With PBEsol, we obtain for In$_{2}$BiAs (P$\bar{4}$m2) a calculated E$_{gap}$ of 0.0 eV.
Calculations on CdHfPd$_{2}$ (Fm$\bar{3}$m) with PBEsol yield a calculated E$_{gap}$ of 0.0 eV.
Experiment gives BaTiO3 (P4mm) a band gap of 3.2 eV (undoped). Calculations on BaTiO$_{3}$ (Amm2) with B3LYP yield a calculated E$_{gap}$ of 3.9 eV.
Calculations on Ta$_{3}$Ga (Cmcm) with PET-OMAD-S (machine-learned potential) yield a formation energy from the elements of -0.1 eV/atom.
Experiment gives FeCo2Ga (Fm-3m) a volume of 11.80 Å³/atom (diffraction). With r2SCAN, we obtain for FeCo$_{2}$Ga (Fm$\bar{3}$m) an average volume per atom of 11 Å3/atom.
Calculations on Y2Fe2In (Cmmm) with PET-OMat-S (machine-learned potential) yield an average volume per atom of 21 Å3/atom.
Calculations on Cr$_{5}$Ge (Cmmm) with PET-OMat-S (machine-learned potential) yield a formation energy from the elements of 0.0 eV/atom.
With PBEsol+DMFT, we obtain for MnCrS$_{4}$ (P$\bar{3}$m1) ((2,2) superlattice) a calculated E$_{gap}$ of 0.0 eV.
With r2SCAN, we obtain for Sc$_{3}$TiNi$_{2}$ (P4/mmm) an average volume per atom of 17 Å3/atom.
With r2SCAN, we obtain for LaRuAl$_{3}$ (Pm$\bar{3}$m) a near-Fermi-level density of states (DOS, window half-width ≈ 0.4 eV) of 0.273 states/eV per atom.
With HSE06, we obtain for PbSnSe$_{2}$ (R3m) an average volume per atom of 30 Å3/atom.
With LDA, we obtain for Pd$_{6}$SnPb (R$\bar{3}$m) ((2,2) superlattice) (remark: doubtful: the k-mesh, or the interpolation on it, may be too coarse) a near-Fermi-level density of states (DOS, window half-width ≈ 0.4 eV) of 0.458 states/eV per atom.
Calculations on MnFeAl$_{4}$ (P4/mmm) with HSE06 yield a total magnetic moment per atom of 0.2 μ_B/atom.
Calculations on Hf$_{6}$CN (P312) with MS-B86bl yield a near-Fermi-level density of states (DOS, window half-width ≈ 0.4 eV) of 0.673 states/eV per atom.
With HISS, we obtain for Y$_{2}$Si$_{3}$Ge$_{3}$ (Amm2) ((1,1) superlattice) a near-Fermi-level density of states (DOS, window half-width ≈ 0.4 eV) of 0.259 states/eV per atom.
Experiment gives Ti2Cu3 (P4/nmm) a volume of 13.67 Å³/atom (diffraction). Calculations on Ti$_{2}$Cu$_{3}$ (P4/nmm) with SevenNet-0 (machine-learned potential) yield an average volume per atom of 14 Å3/atom.
Calculations on Ca2CdZnSe4 (Pmm2) with r2SCAN yield a calculated E$_{gap}$ of 2.0 eV.
With LDA (VWN), we obtain for Pt4CoNi (P4/nmm) a near-Fermi-level density of states (DOS, window half-width ≈ 0.4 eV) of 1.311 states/eV per atom, a spin polarisation of the electronic states near the Fermi level of -29.61 % and a largest on-site spin moment of 1.943 μ_B.
Calculations on CoNiPtSi3 (R3m, No. 160) with MS2 yield a near-Fermi-level density of states (DOS, window half-width ≈ 0.4 eV) of 0.467 states/eV per atom.
With HSE06, we obtain for ZrMoMgC (P63mc) a calculated E$_{gap}$ of 0.0 eV.
Calculations on lithium niobate-type ZnGeO$_{3}$ with HSE06+BSE yield a reflectance (589 nm) of 12.05 % and an optical constant n at 589 nm of 2.063.
Calculations on SrEu$_{2}$Bi$_{2}$ (P$\bar{3}$m1) with r2SCAN yield an average volume per atom of 39 Å3/atom.
With r2SCAN, we obtain for HfTiAs (Cmm2) ((2,2) superlattice) a near-Fermi-level density of states (DOS, window half-width ≈ 0.4 eV) of 0.626 states/eV per atom.
With PET-OMat-S (machine-learned potential), we obtain for Ti3NbCu2 (P4/mmm) a single-crystal elastic constant C44 of 48.41 GPa, a max. Γ phonon freq. (computed cell) of 247.4 cm⁻¹ and an isotropic Poisson ratio (VRH) of 0.412.
Calculations on BaCaPt4Bi2Sb2 (Pm) (1 + 1 superlattice) with PET-MAD-S 1.6 (machine-learned potential) yield a Debye temperature derived from elastic moduli of 142.5 K.
Calculations on MgNbFeCo (P4/nmm) ((1,1) superlattice) with HSE06 yield a calculated E$_{gap}$ of 0.0 eV.
Calculations on LuScMn2Ru2Si2Ge2 (C222) (1 + 1 superlattice) with optPBE-vdW (remark: doubtful: it includes the strain energy of another functional's geometry) yield a formation energy from the elements of -0.6 eV/atom.
Calculations on AlAg (P$\bar{3}$m1) ((2,2) superlattice) with PBEsol yield a Debye temperature derived from elastic moduli of 260.1 K.
With PBEsol, we obtain for BeCu$_{2}$SiS$_{4}$ (Amm2) a formation energy from the elements of -0.6 eV/atom.
Calculations on HgCdSTe (R3m) with PBEsol+D3(BJ) yield a calculated E$_{gap}$ of 0.0 eV.
Calculations on Pb$_{2}$HfZrO$_{6}$ (Amm2) ((1,1) superlattice) with LDA (remark: doubtful: it includes the strain energy of another functional's geometry) yield a formation energy from the elements of -2.8 eV/atom.
Calculations on IrPtCu (C2/m) with MACE-MPA-0 (machine-learned potential) yield a bulk elastic modulus of 235 GPa.